CoTeI (Pmmn), +0.8% uniaxial strain along [100]
functional: DFT (LDA)
volume: 25.1 Å³/atom

In2ZnLaCd (I-4m2)
functional: PBEsol+D3(BJ)
energy of formation: -0.34 eV/atom

La6Ge2Se3S (C2)
functional: DFT-PBEsol
bulk modulus: 71 GPa

HgPdTi4 (P4/mmm)
functional: r2SCAN+rVV10
density of states within about 0.2 eV of the Fermi level: 0.704 states/eV per atom

Hg4Zn3Se2Te5 (R3m), +2.4% biaxial strain in the (11-20) plane
functional: PET-OMAD-S (machine-learned potential)
energy relative to the unstrained cell: 8.153 meV/atom
mean in-plane stress, positive in tension: 1.773 GPa

TlRbSe (R3m)
functional: HSE12s+SOC
bulk modulus: 15 GPa

RbK2AgO2 (I4/mmm)
functional: PBEsol+D3
remark: doubtful
mean electron mass: 0.91 m_e

SrAgSi (P63/mmc)
functional: DFT-r2SCAN
resistivity times mean free path, ρλ (along c): 76.20 10⁻¹⁶ Ω m²

Zr3Ti3MgSe2 (P-62m)
functional: SevenNet-0 (machine-learned potential)
volume: 18.6 Å³/atom

Sn8Ru3Mn (P422)
functional: DFT-PBEsol
energy of formation: -0.16 eV/atom

Ni2Zn3Y (Cmmm)
functional: PBEsol+SOC
density of states within about 0.2 eV of the Fermi level: 0.578 states/eV per atom

Ga2Co2LaB (P4/mmm)
functional: PBEsol+DMFT
largest lasting moment of a d shell in the paramagnet: 0.374 μB
largest instantaneous moment of a d shell: 1.444 μB
mass enhancement of the quasiparticles: 1.541

L21 AlCu2Ti, +1% biaxial strain in the (110) plane
functional: HISS
volume: 13.6 Å³/atom
experiment: unstrained AlCu2Ti (Fm-3m): volume = 13.66 Å³/atom (diffraction)

NiAs-type IrSn (P63/mmc)
functional: DFT-PBEsol
density of states within about 0.2 eV of the Fermi level: 0.390 states/eV per atom
mean Fermi velocity: 7.810 10⁵ m/s

SnLa (Cmcm)
functional: DFT-HSE06
energy of formation: -0.95 eV/atom

Ba3Mg3SbAs2H3 (R3)
functional: N12
mean electronic relative permittivity: 9.293
long-wavelength refractive index (mean over directions): 3.049
birefringence (extraordinary less ordinary index): -0.211

ZrBaAs2O8 (P-3m1)
functional: SevenNet-l3i5 (machine-learned potential)
lowest optical phonon at the zone centre (negative if imaginary): -49.29 cm⁻¹

Zn2PbCs2Se4 (C2/m)
functional: DFT-r2SCAN
energy of formation: -1.03 eV/atom

IrCoZr2La (Cmcm)
functional: DFT-PBEsol
volume: 20.8 Å³/atom

Ni5V (P-62m)
functional: BEEF-vdW
density of states within about 0.2 eV of the Fermi level: 1.142 states/eV per atom

Sn3Sc2LuO6 (C2/m)
functional: DFT-HSE06
energy of formation: -2.49 eV/atom

SnAgPd2 (P4/mmm)
functional: DFT-HSE06
calculated band gap: 0.00 eV

tetragonal potassium azide (I4/mcm), -3% uniaxial strain along [100]
functional: DFT-PBEsol
remark: without LO-TO splitting
top optical phonon: 2103 cm-1
experiment: unstrained KN3 (I4/mcm): highest zone-centre phonon = 2002 cm⁻¹ (infrared)

cubic manganese hexafluorozirconate (Fm-3m), -1% biaxial strain in the (001) plane
functional: DFT-PBEsol
largest spin moment on one atom: 4.329 μB
energy relative to the unstrained cell: 2.114 meV/atom
mean in-plane stress, positive in tension: -2.022 GPa

ordered AlSe0.25S0.75 (Cm), on the lattice of Ga4SeS3
functional: M06-SX
calculated smallest direct gap: 2.008 eV

HgK2Te (Fm-3m)
functional: PET-OMat-S+D3(BJ) (machine-learned potential)
longitudinal speed of sound in a polycrystal: 2.576 km/s
transverse speed of sound in a polycrystal: 1.526 km/s
elastic Debye temperature: 154.8 K

KAg2PO3S (Cm)
functional: DFT-r2SCAN
mean distance from the Ag site to its 3 nearest neighbours: 2.449 Å

TaCu3S2Te2 (Cmm2), at 2 GPa
functional: CHGNet 0.3.0 (machine-learned potential)
volume: 21.9 Å³/atom

TiNb3B4 (Cm)
functional: DFT-PBEsol
remark: without LO-TO splitting
top optical phonon: 666 cm-1

ordered CdS0.5Te0.5 (Pmn2_1)
functional: DFT (LDA)
remark: without LO-TO splitting
top optical phonon: 298 cm-1

AuHSe (Aem2)
functional: PET-OMat-S+D3(BJ) (machine-learned potential)
volume: 19.6 Å³/atom

ordered Ba0.5Ca0.5As (P-6m2), +2% uniaxial strain along [1-100]
functional: optB88-vdW
calculated band gap: 0.00 eV